## Ag₂Cu₃ (P4/mmm), (1 1 0) surface, 7.9 Å slab
DFT (r2SCAN) results
γ_surf: 1.31 J/m^2

## InSiTe₃ (P3̄1m), Re_Si center, doped with 16.7% rhenium
hybrid DFT (HSE06) results
net spin magnetisation per cell: 1 μB
maximum atom-resolved spin moment: 0.743 μB

## Pt₂Te₂Se₃S₅ (P1)
rVV10 results
formation enthalpy: -0.16 eV/atom

## LiBa₂Sr₂B₃N₆ (Fmmm)
hybrid DFT (HSE06) results
atomic volume: 15.9 Å3/atom

## B5N4P (Imm2), neutral B vacancy (next to 2 N and 2 P), 70-atom cell
DFT (PBEsol) results
remark: doubtful: the cell isn't fully relaxed
DOS near EF (about ±0.4 eV): 0.058 states/eV per atom

## CeTiGe (I4/mmm)
hybrid DFT (HSE06) results
DOS near EF (about ±0.2 eV): 0.351 states/eV per atom
spin polarisation of the electronic states near the Fermi level: 47.43 %
maximum atom-resolved spin moment: 1.211 μB

## Y2PtPd3In2 (P3m1), Pb substituting for In (next to 6 Pd), 1 in 8
hybrid DFT (HSE06) results
DOS near EF (about ±0.4 eV): 0.452 states/eV per atom

## Sc₂RhGa₃ (P6₃/mmc)
DFT (PBEsol) results
DOS near EF (about ±0.4 eV): 0.657 states/eV per atom
GH: 79.98 GPa
E_VRH: 197.1 GPa
single-crystal elastic constant C11: 203.0 GPa
single-crystal elastic constant C12: 69.62 GPa
single-crystal elastic constant C13: 78.01 GPa

## Y₈PtSe₃S₄ (R3̄m), neutral S_Se center, calculated in a cell of 32 atoms
TASK results
DOS near EF (about ±0.4 eV): 0.398 states/eV per atom

## La₆RuSn₂ (P6̄2m)
vdW-DF2 results
remark: doubtful: it includes the strain energy of another functional's geometry
formation enthalpy: -0.44 eV/atom

## TiWCoPt (Pmmm), Ta_Ti center, on 1 of 8 sublattice sites
hybrid DFT (HSE06) results
DOS near EF (about ±0.4 eV): 0.593 states/eV per atom

## MgHfTiO₅ (Cmc2₁)
DFT (r2SCAN) results
E_onset (α = 10 μm⁻¹): 4.165 eV
reflectance at 589 nm: 12.93 %
589 nm refractive index: 2.123
k at 589 nm: 0.000
193 nm refractive index: 2.550

## Ti₃Ge (Pm3̄n), neutral Ti_Ge center, calculated in a cell of 32 atoms
hybrid DFT (HSE06) results
DOS near EF (about ±0.4 eV): 0.942 states/eV per atom

## In₅Sn₂Bi₅ (C2/m), Ge_Bi center (12-fold site), on 1 of 15 sublattice sites
DFT (r2SCAN) results
DOS near EF (about ±0.4 eV): 0.495 states/eV per atom

## chalcopyrite ZnSiP₂ (I4̄2d)
mBJ results
calculated largest gap near EF: 2.076 eV
calculated energy gap between occupied and unoccupied states: 2.076 eV
observed: band gap 2.1 eV (chalcopyrite, earlier experiments on single crystals)

## GeS₂ (Fdd2), (1 0 0) surface, 9.2 Å slab
hybrid DFT (HSE06) results
EA: 3.66 eV